GFN1-xTB (tight binding) gives rhombohedral Al4 As1 In1 P4 (R3m) (-2% [1-100] uniaxial strain) an energy difference ΔE with respect to the unstrained lattice of 2.411 meV per atom and a longitudinal stress in uniaxial tension (+) or compression (−) of -1.718 GPa. hybrid DFT (HSE06) predicts that monoclinic strontium titanium oxide (SrTiO3) (P2_1/m) (+3% [001] uniaxial strain, lateral dimensions fixed) has a computed minimum direct energy gap of 5.858 eV. Experimentally, unstrained SrTiO3 (perovskite, Pm-3m) has a smallest direct gap of 3.75 eV (ellipsometry). DFT (r2SCAN) gives hexagonal Hf4 N2 S1 Zn1 (P-6m2) a computed VBM–CBM gap of 0.00 eV. r²SCAN+D3(BJ)-ATM gives tetragonal Bi3 O2 S3 (I4/mmm) (+3% [100] uniaxial strain) an energy difference ΔE with respect to the unstrained lattice of 5.680 meV per atom and a longitudinal stress in uniaxial tension (+) or compression (−) of 2.957 GPa.